DFT results

Measurements on LaN (Fm-3m) find a Debye temperature of 300 K (B1, calorimetric, computed per mole of metal atoms only, low-temperature specific heat). We ran GGA-PBEsol on NaCl-type LaN and found that its vL (polycrystal) is 5.602 km s⁻¹, its transverse sound velocity vt of the polycrystalline aggregate is 3.126 km s⁻¹ and its θD from elastic constants is 394.6 K. We ran rSCAN on Ir₂Ni₄Sn₂C (No. 123) (remark: doubtful: it includes the strain energy of another functional's geometry) and found that its enthalpy of formation is -0.04 eV per atom. We ran r2SCAN50 on InSb₃S₂Te₄ (No. 6) and found that its calculated min. direct gap is 2.550 eV. We ran r²SCAN on In₂NBi (No. 129) (lattice fixed to that of La₂NBi) and found that its calculated bandgap energy is 0.00 eV. We ran PBEsol+DMFT on AgAu2CoIn2 (P3m1) and found that its maximum dynamically screened moment of a d shell in the paramagnetic state is 0.897 μ_B, its maximum equal-time d-shell moment is 1.562 μ_B and its ratio of the quasiparticle effective mass to the band mass is 2.184. When HfTi3O8 (Cm) (-1% biaxial strain in the (100) plane) is calculated with r²SCAN, the V/N is 12.0 Å³/atom. When BaCuPb2 (Cmcm) is calculated with LDA, the D(E) averaged from about 0.2 eV below to about 0.2 eV above EF is 0.488 states/eV per atom. When Cu3AgAl4O8 (R-3m) is calculated with HSE, the elastic modulus C33 is 562.0 GPa, the elastic modulus C44 is 31.33 GPa, the Poisson's ratio (Voigt–Reuss–Hill average) is 0.311, the vL (polycrystal) is 7.219 km s⁻¹, the transverse sound velocity vt of the polycrystalline aggregate is 3.779 km s⁻¹ and the θD from elastic constants is 579.9 K. When Sr₂ZnO₃ (No. 164) (lattice fixed to that of Ca₂ZnO₃) is calculated with HSE, the calculated bandgap energy is 4.88 eV. We ran MACE-MPA-0 (machine-learned potential) on TiNbMo₆ (No. 123) (+1.5% [110]/[001] shear strain) and found that its total energy per atom referenced to zero strain is 0.760 meV per atom and its stress in shear is 1.013 GPa. We ran HSE on SbBTe (No. 166) and found that its D(E) averaged from about 0.2 eV below to about 0.2 eV above EF is 0.352 states/eV per atom. We ran MS-PBEl on VWB₄ (No. 47) (-1% uniaxial deformation along [100]) and found that its D(E) averaged from about 0.2 eV below to about 0.2 eV above EF is 0.413 states/eV per atom. When Re₂IrNi₃Ga₂ (No. 115) is calculated with LDA, the elastic modulus C33 is 353.5 GPa, the elastic modulus C44 is 103.1 GPa and the Poisson's ratio (Voigt–Reuss–Hill average) is 0.384. As measured, unstrained Sb2O3 (Pccn) has a highest zone-centre phonon of 683 cm⁻¹ (by Raman scattering). We ran GGA-PBEsol on β-Sb₂O₃ (-1.5% uniaxial deformation along [001]) (remark: without LO-TO splitting) and found that its highest optical phonon frequency at Γ is 656 cm-1. When In4Al2P5As (P3m1) (+1.6% biaxial strain in the (0001) plane) is calculated with GGA-PBEsol, the V/N is 24.6 Å³/atom. We ran GGA-PBEsol on Na6CrFeSi2C2O14 (Pm) (remark: not the ground state) and found that its V/N is 11.6 Å³/atom. As measured, AsS (C2/c) at ambient pressure has a volume of 25.36 Å³/atom (diffraction). We ran rev-vdW-DF2 on AsS (No. 15) (under an applied pressure of 1.5 GPa) and found that its V/N is 22.8 Å³/atom. We ran r²SCAN on AgInTeS (No. 24) (-1% uniaxial deformation along [100]) and found that its calculated min. direct gap is 0.664 eV. We ran PBEsol0 on MgZn₅Se₂Te₄ (No. 156) and found that its calculated bandgap energy is 2.27 eV. As measured, TiIr3 (Pm-3m) at ambient pressure has a volume of 14.36 Å³/atom (diffraction). We ran BEEF-vdW on L12 TiIr3 (Pm-3m) (at 2 GPa) and found that its V/N is 14.5 Å³/atom. When ScAl₂Ga₆ (No. 191) is calculated with MACE-MPA-0 (machine-learned potential) (remark: doubtful: it relaxed to a cell whose proportions differ from the given one's by over 8%; without LO-TO splitting), the highest optical phonon frequency at Γ is 192 cm-1. When Cs₂InH₄F (No. 123) is calculated with GGA-PBEsol, the calculated bandgap energy is 0.96 eV. Experimentally, LiO2 (Fm-3m) at ambient pressure has a volume of 8.59 Å³/atom (diffraction). We ran GGA-PBEsol on LiO2 (Pa-3) (at 2.5 GPa) and found that its V/N is 8.7 Å³/atom. We ran HSE on Sc₄Ru₃Pd (No. 123) and found that its calculated bandgap energy is 0.00 eV. When cubic Nb₃Sn (-1% biaxial strain parallel to (110)) is calculated with HSE12s, the total energy per atom referenced to zero strain is -4.214 meV per atom and the average of the two in-plane principal stresses (tension taken as positive) is -0.868 GPa. We ran r2SCAN+SOC on Pt2Tl3 (P-3m1) and found that its V/N is 22.1 Å³/atom. We ran GGA-PBEsol on K₂TeBr₄I₂ (No. 12) and found that its orientationally averaged effective hole mass (harmonic average) is 1.017 m_0. We ran vdW-DF3-opt2 on Au₂PSe (No. 166) and found that its V/N is 18.8 Å³/atom. When PdIn₈ (No. 139) is calculated with SevenNet-l3i5 (machine-learned potential) (remark: doubtful: it relaxed to a cell whose proportions differ from the given one's by over 8%), the elastic modulus C11 is 29.18 GPa, the elastic modulus C12 is 26.85 GPa, the elastic modulus C13 is 27.81 GPa, the elastic modulus C33 is 50.99 GPa and the elastic modulus C44 is -0.88 GPa. We ran PET-OMat-S (machine-learned potential) on BaInP (No. 194) and found that its elastic modulus C11 is 31.31 GPa, its elastic modulus C12 is 38.24 GPa, its elastic modulus C13 is 19.16 GPa, its elastic modulus C33 is 61.45 GPa and its elastic modulus C44 is 19.14 GPa. We ran SevenNet-0+D3(BJ) (machine-learned potential) on BaCdH₄F₈ (No. 22) and found that its enthalpy of formation is -2.26 eV per atom. When TiSb (No. 198) (lattice fixed to that of ZrSb) is calculated with r²SCAN, the Poisson's ratio (Voigt–Reuss–Hill average) is 0.252, the vL (polycrystal) is 3.852 km s⁻¹, the transverse sound velocity vt of the polycrystalline aggregate is 2.217 km s⁻¹ and the θD from elastic constants is 258.4 K.